Simulation summary

- filled skutterudite CeOs4P12: revTPSS lattice constant a 8.048 Å; vs measured: a = 8.063 Å (filled skutterudite, LaFe4P12 type)
- fcc Ir [Fm-3m]: MS2 lattice constant a 3.820 Å; vs measured: a = 3.839 Å (293 K)
- orthorhombic SiP [Cmc21]: PBE lattice constant a 3.533 Å, lattice constant b 20.571 Å, lattice constant c 15.636 Å; vs measured: a = 3.526, b = 20.563, c = 13.666 Å (single crystal, 293 K, single-crystal X-ray diffraction, on the paper's own axes)
- fluorite CaF2: r²SCAN+D4 lattice constant a 5.429 Å; vs measured: a = 5.45 Å
- huntite-type B4Fe3GdO12: B3LYP lattice constant a 9.608 Å, lattice constant c 7.696 Å; vs measured: a = 9.52, c = 7.544 Å (trigonal huntite type, single crystal, 293 K, hexagonal setting, single-crystal X-ray diffraction)
- MnO4S [Cmcm]: rVV10 lattice constant a 5.349 Å, lattice constant b 8.086 Å, lattice constant c 6.779 Å; vs measured: a = 5.267, b = 8.046, c = 6.848 Å (diffraction, on the paper's own axes)
- K2Mo3O10 [C2/c]: PBE+D3 lattice constant a 14.146 Å, lattice constant b 7.972 Å, lattice constant c 8.855 Å, cell angle β 99.31 degrees
- rhombohedral F3Ti [R-3c]: r²SCAN+rVV10 lattice constant a 5.070 Å, lattice constant c 13.992 Å; vs measured: a = 5.44, c = 13.61 Å (VF3 type)
- fluorite-type H2Lu [Fm-3m]: r²SCAN+rVV10 lattice constant a 4.976 Å; vs measured: a = 5.033 Å (cubic fluorite-type, powder)
- enargite-type Cu3PS4: HSE06 lattice constant a 7.297 Å, lattice constant b 6.346 Å, lattice constant c 6.082 Å; vs measured: a = 7.289, b = 6.334, c = 6.083 Å (single crystal, 296 K, single-crystal XRD, on the paper's own axes)
- Heusler GeLiPd2: r²SCAN lattice constant a 6.025 Å; vs measured: a = 6.008 Å (Heusler L21, 300 K, powder XRD)
- CaMgSi [Pnma]: RPBE lattice constant a 7.555 Å, lattice constant b 4.471 Å, lattice constant c 8.412 Å; vs measured: a = 7.475, b = 4.427, c = 8.315 Å (296 K, diffraction, on the paper's own axes)